Calculated properties

niobium disulfide (No. 63) / r²SCAN+rVV10 / shear modulus 32.2 GPa / Young's modulus 79.9 GPa / Poisson ratio 0.24 / density 4.44 g/cm³ / hydrostatic bulk modulus 36.7 GPa / universal anisotropy index 4.9; vs observed: NbS2 (3-layer polytype, R3m): bulk modulus 57 GPa (powder X-ray diffraction in a diamond anvil cell to 14 GPa); NbS2 (rhombohedral, R3m): density 4.4 g/cm³ (298 K)
Hf3Ni4Sc (No. 6) / r²SCAN / shear modulus 40.7 GPa / Young's modulus 112 GPa / Poisson ratio 0.37 / density 10.5 g/cm³ / hydrostatic bulk modulus 144 GPa / universal anisotropy index 0.83